[HSE06+D3] Ca4Cl3FAt4 (I-42m): cell volume per atom = 30.9 A^3/atom
[HSE06] rhombohedral ordered HgSe0.75Te0.25 (No. 160), +2.4% biaxial strain in the (11-20) plane: calculated band gap = 0.00 eV
[rVV10] rhombohedral Sb2Te3 (No. 166), +3.6% shear strain between [1-100] and [11-20]: lowest ω_opt(Γ) (< 0 if imaginary) = 42.13 1/cm
[r2SCAN] rhombohedral ScSb3S6 (No. 148): electron band mass = 0.89 m₀
[AM05] MnRuNiAl (F-43m) (remark: without LO-TO splitting): maximum zone-center phonon frequency (no LO-TO splitting) = 335 1/cm
[SevenNet-l3i5 (machine-learned potential)] tetragonal W2RuAl (No. 139) (remark: doubtful: the cell is unstable against strain in DFT): elastic modulus C44 = 87.19 GPa, Hill-averaged Poisson ratio = 0.422
[rVV10] Cr3PtN (Pm-3m) (remark: not the ground state; doubtful): formation energy from the elements = -0.28 eV per atom
[LDA] In2Te5 (C2/m), +0.75% uniaxial strain along [010]: ΔE vs. the undeformed cell = 0.280 meV atom⁻¹, uniaxial stress σ (positive in tension) = 0.360 GPa
[r2SCAN] hexagonal MgCo6P4 (No. 187): lattice constant a = 6.496 Å, c = 3.344 Å, ρ_calc = 6.819 g/cm^3, mean nearest-neighbour distance = 2.251 Å; vs observed: a = 6.609, c = 3.38 Å (X-ray diffraction)
[r2SCAN] CaMgSb (I4/mmm): bulk modulus K = 46 GPa
[HISS+SOC] tetragonal Hf2WB2 (No. 127), on the lattice of Ta2WB2: D(E) averaged from about 0.2 eV below to about 0.2 eV above EF = 0.327 states/eV per atom
[r2SCAN] monoclinic K2GeBr4 (No. 12), -1% biaxial strain in the (001) plane: lattice constant a = 13.32 Å, lattice parameter b = 4.199 Å, c = 8.904 Å, ρ_calc = 3.530 g/cm^3, mean nearest-neighbour distance = 2.957 Å, shortest Ge nearest-neighbour distance = 2.802 Å
[HSE06] cubic BaFeO3 (Pm-3m), at 1.5 GPa: lowest ω_opt(Γ) (< 0 if imaginary) = 154.2 1/cm
[GW (G0W0 from r²SCAN)] stannite Cu2HgSiTe4 (I-42m), +0.8% uniaxial strain along [100]: calculated min. direct gap = 0.484 eV
[MACE-MPA-0 (machine-learned potential)] monoclinic ordered Mg0.4Zn0.2Cd0.4S0.4Te0.6 (No. 8): bulk modulus K = 39 GPa
[PBEsol+SOC] orthorhombic Ce2FeCo3P4 (No. 21): magnetization M = 0.19 μB/atom